Computed values

formula	space group	experiment	theory	remark	result
K<sub>2</sub>WTcO<sub>6</sub>	P-6m2	-	r²SCAN	-	formation enthalpy -2.10 eV/atom
Na<sub>2</sub>CrF<sub>4</sub>	P2<sub>1</sub>/c	-	r²SCAN	-	formation enthalpy -2.87 eV/atom
TiCoOsGa	F-43m	-	r²SCAN	-	K<sub>0</sub> 234 GPa
Bi<sub>3</sub>O<sub>3</sub>(OH)F<sub>2</sub>	P1	-	r²SCAN	-	ρ 7.87 g/cc; energy relative to competing phases 45 meV per atom; energy of cohesion 3.83 eV/atom
KPdRhF6	R3	-	r²SCAN	-	formation enthalpy -1.95 eV/atom
delafossite CuAlO<sub>2</sub>	R-3m	electronic permittivity 3.6 (single crystal, along c, refractive index from interference fringes)	r²SCAN	-	ion-clamped dielectric constant (r²SCAN) 5.25
BaNH	I4mm	-	G0W0 from HSE06	-	lowest direct HSE06+G0W0 bandgap 3.47 eV; E<sub>g</sub>^dir − E<sub>g</sub> (HSE06+G0W0) 0.00 eV
double perovskite NaBa<sub>2</sub>IO<sub>6</sub>	-	-	r²SCAN	-	ion-clamped dielectric constant (r²SCAN) 3.41
CaCrRhO<sub>4</sub>	Imma	-	r2SCAN+U	the magnetic order is undecided	magnetic moment 0.43 μB/atom
Tl<sub>2</sub>CN<sub>2</sub>	C2/m	-	r2SCAN+rVV10	-	volume per atom 19.9 Å³ per atom
RbGeCl<sub>3</sub>	Pc	RbGeCl3 (P21/m): optical gap 3.9 eV (powder, UV-visible absorption edge)	HSE	-	calculated bandgap energy 3.28 eV
Eu<sub>4</sub>O<sub>3</sub>Br<sub>2</sub>	P-3m1	-	GGA-PBE	-	ρ 6.74 g/cc; energy relative to competing phases 126 meV per atom; energy of cohesion 4.63 eV/atom; DOS at E<sub>F</sub> 0.53 per eV per atom